Computed values

crystal; symmetry; functional; remark; result; experiment
Ca1 H2 O2; Pca21; r2SCAN+rVV10; -; formation energy from the elements -2.02 eV/atom; Ca1 H2 O2 (portlandite, P-3m1): formation enthalpy = -235.8 kcal/mol (298 K)
Be2 Co1 Ni1; P4/mmm; GGA-PBE; -; atomic volume 8.8 A^3/atom; -
Li2 Mn1 O2; I212121; a study of an altermagnet's splitting in HSE06 (with r2SCAN's k-mesh correction); from a coarse k-mesh; average altermagnetic spin splitting (HSE06) 0.085 eV; -
In2 Sn7; R-3m; r2SCAN meta-GGA; -; formation energy from the elements 0.09 eV/atom; -
Hg3 S2; C2/m; r2SCAN+rVV10; -; atomic volume 25.1 A^3/atom; -
Na3 S8 Tl5; P422; HSE06 hybrid DFT; -; calculated direct band gap 2.31 eV; -
C4 Na3 Pt2 Rb1; Pm; r2SCAN+rVV10; -; atomic volume 20.1 A^3/atom; -
Ho3Au4; R-3; GGA-PBE; -; "calculated density 13.62 g/cm^3; decomposition energy (negative if stable) 10 meV per atom; D(EF) 0.50 per eV per atom"; -
Ni3 Pt2 Th1; Cmmm; r2SCAN meta-GGA; -; net magnetization 0.21 μB/atom; -
antiperovskite Ca3SbN; -; r2SCAN+rVV10; -; atomic volume 22.5 A^3/atom; volume = 22.87 Å³/atom (diffraction)
As2 K1 Rh2; I4/mmm; the RPA on formation and cohesion (on PBEsol's orbitals); -; E_coh (RPA) 4.04 eV/atom; -
Mg1 P1 S4 Tl1; I222; r2SCAN+rVV10; -; "position of the strongest infrared absorption line 390 cm^-1; maximum IR mode intensity 769 km/mol per formula unit; total integrated infrared absorption intensity per unit volume 13.06 km/mol per Å³; strongest IR peak intensity normalized to the sum of all IR intensities 33 %; frequency of the highest optical mode at q = 0 neglecting LO–TO splitting 537 cm^-1"; -